Q: What does HSE06@PBE give for cubic BAs (No. 216) (biaxial ε∥ = +0.5%, (001) plane)?
A: The theoretical direct gap Eg,dir is 3.973 eV.
In the lab, unstrained BAs (zinc blende, F-43m) shows a smallest direct gap of 4.12 eV (300 K, spectroscopic ellipsometry).

Task: estimate the rVV10 result for ordered Ge0.5Si0.5P (No. 156).
Answer: cell volume per atom 23.7 A^3/atom

Q: What does LDA give for Ti2ZrPb3O9 (No. 25) (remark: doubtful)?
A: The directionally averaged hole effective mass (harmonic mean) is 0.482 m₀.

Task: estimate the PBEsol result for Co7Ti4Ge6 (No. 229) (pressurized to 4 GPa).
Answer: lattice parameter a 7.510 angstrom, calculated density 8.152 g cm⁻³, average nearest-neighbor distance 2.419 angstrom, minimum first-shell distance around Ti 2.655 angstrom, first-shell Ti bond distance (max.) 2.696 angstrom and relative volume change -1.951 %

Q: What does PBEsol give for PbSbO3 (No. 225)?
A: The cell volume per atom is 14.6 A^3/atom.

Task: estimate the r²SCAN result for WHfO5 (No. 107).
Answer: cell volume per atom 19.2 A^3/atom

Q: What does PBEsol give for a sheet of Pt3SSe5 (remark: doubtful)?
A: The ionization potential (IP) is 5.88 eV.

Task: estimate the PBE result for CoRuMo2Si2 (No. 47) (biaxial ε∥ = -1.2%, (001) plane).
Answer: mean density of states in a window of roughly ±0.2 eV centred on EF 0.676 states/eV per atom, total energy per atom referenced to zero strain 3.901 meV/atom and average in-plane stress (tensile positive) -3.444 GPa

Q: What does WC give for Nb2RuZr2N5 (No. 160) (remark: doubtful)?
A: The mean density of states in a window of roughly ±0.2 eV centred on EF is 0.279 states/eV per atom.

Task: estimate the PBE result for a sheet of ordered Hf0.5Ti0.5SeTe (remark: doubtful).
Answer: mean density of states in a window of roughly ±0.2 eV centred on EF 0.267 states/eV per atom

Q: What does LDA give for stishovite (SiO2)?
A: The theoretical Eg is 5.68 eV.
As measured, it has an optical gap of 8.75 eV (single crystal, 290 K, optical absorption threshold).

Q: What does PBEsol give for ordered BaZr0.5Ti0.5Se3 (No. 164) (lattice fixed to that of Ba2ZrTiS6)?
A: The mean density of states in a window of roughly ±0.2 eV centred on EF is 0.315 states/eV per atom.

Q: What does LDA give for Ni3CoSi8 (No. 12) (-1% uniaxial deformation along [010])?
A: The first-shell Si bond distance (max.) is 2.680 angstrom and the average Poisson strain is 0.287 %.

Q: What does r²SCAN give for VGaC2 (No. 186)?
A: The cell volume per atom is 12.1 A^3/atom.

Task: estimate the PBE+D3(BJ) result for ordered NbS0.5Se1.5 (No. 187) (biaxial ε∥ = +1.5%, (0001) plane).
Answer: total energy per atom referenced to zero strain 5.711 meV/atom and average in-plane stress (tensile positive) 2.833 GPa

Q: What does MACE-MPA-0+D3(BJ) (machine-learned potential) give for Ti3SrBa2O9 (No. 156) (ε = +2% along [1-100], all other strain components zero)?
A: The total energy per atom referenced to zero strain is 4.080 meV/atom and the axial stress under uniaxial loading (tensile positive) is 4.929 GPa.